Volume: calculated and measured

full-Heusler Pd2MnSb: lab: 16.57 Å³/atom (diffraction) | calculated: PET-OMat-S (machine-learned potential) 16.9 Å³/atom; PBEsol 16.13 Å³/atom; r2SCAN 16.69 Å³/atom; MACE-MPA-0 (machine-learned potential) 16.99 Å³/atom; PBE 16.94 Å³/atom
CaMg2As2 (P-3m1): lab: 23.26 Å³/atom (diffraction) | calculated: PET-MAD-S 1.6 (machine-learned potential) 23.32 Å³/atom; HSE06 23.38 Å³/atom; r2SCAN 23.29 Å³/atom; LDA 22.4 Å³/atom; PBE 23.72 Å³/atom
C6H6N4O (P21/c): lab: 11.00 Å³/atom (298 K, diffraction); 10.72 Å³/atom (293 K, diffraction) | calculated: r2SCAN+rVV10 9.98 Å³/atom
CH6N4O4 (P21/c): lab: 9.09 Å³/atom (296 K, diffraction) | calculated: PET-MAD-S 1.6+D3(BJ) (machine-learned potential) 8.599 Å³/atom; r2SCAN+D3(BJ) 8.575 Å³/atom; PBEsol+D3 8.003 Å³/atom; r2SCAN+D4 8.612 Å³/atom; HSE06+D3 8.76 Å³/atom
GdH9C6O9 (P21): lab: 9.77 Å³/atom (150 K, diffraction) | calculated: r2SCAN 9.8 Å³/atom; r2SCAN+rVV10 9.41 Å³/atom
C15H26O3S (P1): lab: 8.56 Å³/atom (293 K, diffraction) | calculated: MACE-MPA-0+D3(BJ) (machine-learned potential) 9.274 Å³/atom; rVV10 8.081 Å³/atom; r2SCAN+rVV10 7.91 Å³/atom
C6H6N2O5 (P21/c): lab: 10.14 Å³/atom (150 K, diffraction) | calculated: r2SCAN+D3(BJ) 9.749 Å³/atom; rVV10 9.854 Å³/atom; HSE06+D3 10.03 Å³/atom; CHGNet 0.3.0+D3(BJ) (machine-learned potential) 9.584 Å³/atom; r2SCAN+rVV10 9.58 Å³/atom
Th6Mn23-type Yb6Fe23: lab: 14.71 Å³/atom (diffraction) | calculated: r2SCAN 14.96 Å³/atom
cubic CaZrO3 (Pm-3m): lab: 12.99 Å³/atom (diffraction) | calculated: HSE06 13.81 Å³/atom; PBE 14.15 Å³/atom; PBEsol 13.76 Å³/atom; r2SCAN 13.9 Å³/atom; LDA 13.43 Å³/atom
NH4ZrSnF7 (Pmna): lab: 11.67 Å³/atom (diffraction) | calculated: r2SCAN 11.34 Å³/atom
Dy2Cu(SO4)2(TeO3)2 (P-1): lab: 13.32 Å³/atom (100 K, diffraction) | calculated: r2SCAN+U 13.31 Å³/atom; r2SCAN 13.29 Å³/atom
C3H6N8Na2O4 (P-1): lab: 10.77 Å³/atom (153 K, diffraction) | calculated: r2SCAN+rVV10 10.26 Å³/atom